First-principles data

1. Rb5Sc3Mo2Se10 (C2/m): r2SCAN+rVV10 theoretical density 4.83 g/cm³, signed distance to the hull of all other phases (positive above) 54 meV atom⁻¹, cohesive energy E_c 4.24 eV atom⁻¹
2. RbCuO (I4/mmm): r²SCAN theoretical density 4.19 g/cm³, signed distance to the hull of all other phases (positive above) -56 meV atom⁻¹, cohesive energy E_c 3.55 eV atom⁻¹
3. ScB2CO6 (P-1): DD-r2SCANH difference between the lowest direct and fundamental band gaps (E_dir − E_g) in DD-r2SCANH 0.17 eV
4. Y2PtSn (I41md), no spin: r²SCAN cell volume per atom 25.0 Å3/atom
5. V3Tc4B3 (P63mc): r²SCAN cell volume per atom 11.3 Å3/atom
6. LiBiCuO4 (Imma): r²SCAN cell volume per atom 12.3 Å3/atom
7. Na4Al3Ge3O12Br sodalite: an optimally tuned hybrid with spin-orbit coupling theoretical energy band gap 8.20 eV
8. NaCuO (P63/mmc): r²SCAN cell volume per atom 14.2 Å3/atom [experiment: NaCuO (I4/m): volume = 15.31 Å³/atom (diffraction)]
9. Y2VReN6 (R3): HSE06 theoretical energy band gap 1.89 eV
10. hexagonal SrNiO3 (P63/mmc): r2SCAN+U magnetic moment 0.00 Bohr magnetons per atom
11. MnCrF6 (P2/m): r2SCAN+U cell volume per atom 13.4 Å3/atom
12. CaCuGe (P63/mmc): r²SCAN magnetic moment 0.11 Bohr magnetons per atom